DFT results

compound	symmetry	case	lab value	functional	result
AuCu2In	P4/mmm	-	-	HSE06	density of states within about 0.2 eV of the Fermi level 0.221 states/eV per atom; mean Fermi velocity 13.98 10⁵ m/s
LuAl$_{2}$Si$_{2}$	P$\bar{3}$m1, No. 164	biaxially strained by +1.6% in the (0001) plane, cell otherwise fixed	-	r2SCAN+SOC	density of states within about 0.2 eV of the Fermi level 0.276 states/eV per atom; energy relative to the unstrained cell 6.127 meV/atom; mean in-plane stress, positive in tension 3.065 GPa
TiGaSi	Cmcm, No. 63	at p = 9 GPa	-	HISS	density of states within about 0.2 eV of the Fermi level 0.284 states/eV per atom
Ca$_{3}$MgCu$_{2}$	P4/mmm, No. 123	biaxial ε$_{∥}$ = +0.5%, (100) plane	-	r2SCAN+D3(BJ)	density of states within about 0.2 eV of the Fermi level 0.780 states/eV per atom; energy relative to the unstrained cell 0.262 meV/atom; mean in-plane stress, positive in tension 0.311 GPa
Pd2AuCu	P4/mmm	-	-	PBEsol	density of states within about 0.2 eV of the Fermi level 0.800 states/eV per atom; mean Fermi velocity 4.058 10⁵ m/s
HfZn$_{3}$	Pm$\bar{3}$m, No. 221	-	-	PBEsol	density of states within about 0.2 eV of the Fermi level 0.594 states/eV per atom; mean Fermi velocity 4.925 10⁵ m/s; shear modulus (Hill average) 49.57 GPa; Young's modulus (Hill average) 129.9 GPa; elastic constant C11 145.2 GPa; elastic constant C12 98.85 GPa
YRuSi	P4/nmm, No. 129	lattice fixed to that of YNiSi	-	LDA	density of states within about 0.2 eV of the Fermi level 0.751 states/eV per atom
TiMoS$_{4}$	R3m, No. 160	-	-	r2SCAN+D3(BJ)	density of states within about 0.2 eV of the Fermi level 0.287 states/eV per atom
ordered Ta$_{0.5}$Nb$_{1.5}$CN	P3m1, No. 156	-	-	BEEF-vdW	density of states within about 0.2 eV of the Fermi level 0.532 states/eV per atom
L21 Co$_{2}$FeAl	-	biaxial ε$_{∥}$ = -3%, (001) plane	CoFe0.5Al0.5 (Pm-3m): ordered moment 2.68 μB (film, 10 nm, for Fe, 300 K, XMCD sum rules)	HISS	density of states within about 0.2 eV of the Fermi level 0.369 states/eV per atom; spin polarisation near the Fermi level -34.06 %; largest spin moment on one atom 3.227 μB; energy relative to the unstrained cell 27.33 meV/atom; mean in-plane stress, positive in tension -9.467 GPa
HfTa2	P-62m	-	-	r2SCAN	density of states within about 0.2 eV of the Fermi level 1.346 states/eV per atom
ordered Hf$_{1.5}$Ti$_{0.5}$CN	Cmmm, No. 65	-	-	HISS+SOC	density of states within about 0.2 eV of the Fermi level 0.219 states/eV per atom
CaCuPtSi$_{2}$	I$\bar{4}$m2, No. 119	-	-	r2SCAN+SOC	density of states within about 0.2 eV of the Fermi level 0.422 states/eV per atom
Ti$_{3}$N$_{2}$	R$\bar{3}$m, No. 166	lattice fixed to that of Hf$_{3}$N$_{2}$	-	revTPSS	density of states within about 0.2 eV of the Fermi level 0.610 states/eV per atom
Ti$_{6}$ZnSn	Pm$\bar{3}$, No. 200	-	-	HSEsol	density of states within about 0.2 eV of the Fermi level 0.735 states/eV per atom; shear modulus (Hill average) 71.91 GPa; Young's modulus (Hill average) 182.1 GPa; elastic constant C11 232.8 GPa; elastic constant C12 78.13 GPa; elastic constant C44 68.51 GPa
NbMo$_{2}$Se$_{2}$Te$_{4}$	P3m1, No. 156	biaxial ε$_{∥}$ = -3%, (0001) plane	-	HSE06	density of states within about 0.2 eV of the Fermi level 0.415 states/eV per atom
HfAgZn	P-6m2	-	-	HSE03	density of states within about 0.2 eV of the Fermi level 0.472 states/eV per atom; mean Fermi velocity 5.324 10⁵ m/s
RuRh$_{2}$Pt	P4/mmm, No. 123	-	-	r2SCAN	density of states within about 0.2 eV of the Fermi level 0.964 states/eV per atom; mean Fermi velocity 5.212 10⁵ m/s; Drude plasma energy (mean over directions) 7.758 eV; Drude plasma energy (in the basal plane) 8.202 eV; Drude plasma energy (along c) 6.782 eV; resistivity times mean free path, ρλ (mean over directions) 5.095 10⁻¹⁶ Ω m²
NbWMoC$_{3}$	Cm, No. 8	-	-	optB88-vdW	density of states within about 0.2 eV of the Fermi level 0.487 states/eV per atom
ZrVZn	P4/nmm	at 2.5 GPa	-	SG4	density of states within about 0.2 eV of the Fermi level 0.956 states/eV per atom
W$_{4}$Al$_{3}$	I4/mmm, No. 139	-	-	MS0	density of states within about 0.2 eV of the Fermi level 0.499 states/eV per atom
NbPd	P4/nmm, No. 129	-	-	r2SCAN	density of states within about 0.2 eV of the Fermi level 0.751 states/eV per atom; mean Fermi velocity 3.777 10⁵ m/s
Hf$_{2}$TaN$_{3}$	Immm, No. 71	-	-	HSE06	density of states within about 0.2 eV of the Fermi level 0.255 states/eV per atom
Co2PdAl3	P4/mmm	-	-	HSE06	density of states within about 0.2 eV of the Fermi level 0.152 states/eV per atom; shear modulus (Hill average) 113.4 GPa; Young's modulus (Hill average) 283.3 GPa; elastic constant C11 369.5 GPa; elastic constant C12 69.64 GPa; elastic constant C13 135.6 GPa